Computed values

According to PBEsol, ZnO (zinc oxide) (F-43m) ((111) biaxial strain, ε = +3%) has an atomic volume of 12.2 Å³/atom. Experiment gives unstrained ZnO (P63mc) a volume of 11.80 Å³/atom (diffraction).
According to PET-OMAD-S (machine-learned potential), ZnGeN$_2$ (zinc germanium nitride) (P3m1) has a lowest ω$_{opt}$(Γ) (< 0 if imaginary) of 120.3 cm^-1.
According to PBE, Co$_9$MoV$_2$ (R3m) has a total magnetic moment per atom of 0.01 Bohr magnetons per atom.
According to r2SCAN+rVV10, CuAu-ordered Ga$_{0.5}$Al$_{0.5}$N (P-4m2) has a shear modulus (VRH average) of 120.8 GPa, a Hill-averaged Young's modulus of 303.3 GPa, a single-crystal elastic constant C11 of 409.0 GPa, a single-crystal elastic constant C12 of 51.95 GPa and a single-crystal elastic constant C13 of 160.6 GPa.
According to PBE, VO (vanadium monoxide) (I4/mmm) (P = 4 GPa) has an atomic volume of 9.5 Å³/atom. Measurements on VO (Fm-3m) at ambient pressure find a volume of 8.74 Å³/atom (diffraction).
According to LDA, In2GaSb2Bi (Imm2) (-4.5% uniaxial strain along [001]) has an atomic volume of 32.7 Å³/atom.
According to r2SCAN, In2Ga3P5 (R3m) has a theoretical bandgap energy of 1.20 eV. When Ga0.6In0.4P (alloy, F-43m) is measured, the optical gap is 1.85 eV (continuous film 3-3.5 nm thick on GaP(111), made by In ion implantation and annealing, optical absorption edge extrapolation).
At the PBE level, Cu3Ag3Sn2 (P4mm) (-3% biaxial strain in the (001) plane) shows a DOS near E$_F$ (about ±0.2 eV) of 0.285 states/eV per atom, an E$_{strain}$ of 6.654 meV per atom and a mean in-plane normal stress in the tension-positive convention of -2.011 GPa.
At the LDA level, K2LiVS4 (Fddd) (-1% biaxial strain in the (001) plane) shows a theoretical minimum vertical band gap of 1.278 eV.
According to PBEsol, Hf$_2$CSi (Pmmn) (P = 3 GPa) has a DOS near E$_F$ (about ±0.2 eV) of 0.248 states/eV per atom.
At the MACE-MPA-0 (machine-learned potential) level, SnCSi$_2$O$_8$ (Pm) shows an atomic volume of 11.6 Å³/atom.
At the r2SCAN level, GaAgPtIn (F-43m) shows a Fermi velocity averaged over the Fermi surface of 7.829 10⁵ m/s.